* V$_2$PdAuNi$_8$ in P-4m2: DFT-PBEsol volume 11.6 Å³ per atom
* MgTiH$_6$ in R-3: vdW-DF3-opt1 volume 8.6 Å³ per atom
* Hf2Pt3Si4 in P-3m1: N12 volume 17.4 Å³ per atom
* Rb2N2F in C2/m: DFT-PBEsol volume 21.1 Å³ per atom
* MgMnFe$_2$N in P4/mmm: MACE-MPA-0 (machine-learned potential) volume 11.5 Å³ per atom
* K$_4$NiPtSe$_4$ in Cm: DFT-PBEsol volume 26.6 Å³ per atom
* CaPtGe2 in R-3m: MACE-MPA-0 (machine-learned potential) volume 20.5 Å³ per atom
* Ba$_6$GaBiSb in P-6: SevenNet-0 (machine-learned potential) volume 43.5 Å³ per atom
* Ta$_4$RhSi in I422: DFT (LDA) volume 16.0 Å³ per atom
* HgFeRh$_4$Al$_2$ in P4/mmm: r²SCAN+rVV10 volume 14.1 Å³ per atom
* SrCaMg4Cu4 in P-1: PET-OMat-S (machine-learned potential) volume 22.3 Å³ per atom
* Ti$_3$SbO$_2$ in P-3m1: HISS volume 12.5 Å³ per atom
* Ge2SSeSn2Te2 in Pm, at 2 gigapascals: DFT-r2SCAN volume 26.1 Å³ per atom
* ZrNi$_2$Si$_2$ in I4/mmm, biaxially strained by -1% in the (001) plane: CHGNet 0.3.0 (machine-learned potential) volume 13.7 Å³ per atom [experiment: unstrained ZrNi2Si2 (I4/mmm): volume = 13.61 Å³/atom (diffraction)]
* strontium peroxide in Pnma, biaxially strained by +0.5% in the (010) plane: PET-OMat-S (machine-learned potential) volume 17.9 Å³ per atom [experiment: unstrained SrO2 (I4/mmm): volume = 13.76 Å³/atom (diffraction)]
* BaNiF6 in R-3m, +3% biaxial strain in the (0001) plane: DFT-PBEsol volume 14.0 Å³ per atom
* InGaB2As4 in Cm, at 2.5 GPa: DFT (LDA) volume 17.9 Å³ per atom
* D03 Fe$_3$Ga: DFT-PBEsol volume 11.4 Å³ per atom [experiment: Fe3Ga (Pm-3m): volume = 12.67 Å³/atom (diffraction)]
* Mn$_4$GaAlN$_2$ in P-6m2: DFT-r2SCAN (remark: doubtful) volume 11.6 Å³ per atom
* ZrCoNiZn in F222, -3% biaxial strain in the (110) plane: PET-OMat-S (machine-learned potential) (remark: doubtful: it relaxed to a cell whose proportions differ from the given one's by over 8%) volume 13.9 Å³ per atom
* RuAgCu$_2$ in P2/m, biaxially strained by +3.6% in the (001) plane: DFT-PBEsol volume 13.9 Å³ per atom
* V3MnSe8 in R-3m: rev-vdW-DF2 (remark: not the ground state) volume 20.4 Å³ per atom
* HfZr$_7$C$_4$N in R3m: DFT (LDA) volume 15.1 Å³ per atom
* Au$_2$Pd$_3$NiIn$_2$ in Amm2: MACE-MPA-0 (machine-learned potential) volume 16.8 Å³ per atom
* Zr$_5$Se$_4$ in I4/m: DFT-r2SCAN volume 22.2 Å³ per atom
* Ba$_2$GaAgO$_4$ in P4/mmm: DFT-HSE06 volume 16.5 Å³ per atom
* Fe$_3$PbTe$_2$ in P6$_3$/mmc: rVV10 volume 22.4 Å³ per atom
* RbNaBa$_2$P$_2$ in P-4m2: MS-B86bl volume 36.7 Å³ per atom
* W$_2$Ta$_2$C$_3$ in C2/m: r²SCAN+rVV10 volume 11.7 Å³ per atom
* germanium in P4$_3$2$_1$2, biaxially strained by +1% in the (001) plane: DFT-r2SCAN volume 21.2 Å³ per atom [experiment: unstrained Ge (P43212): volume = 20.45 Å³/atom (diffraction)]
* WAl$_5$ in R32, biaxially strained by +2% in the (10-10) plane: LDA+SOC volume 15.2 Å³ per atom
* HfZr$_5$C$_6$ in C2/m: PET-MAD-S 1.6 (machine-learned potential) volume 13.1 Å³ per atom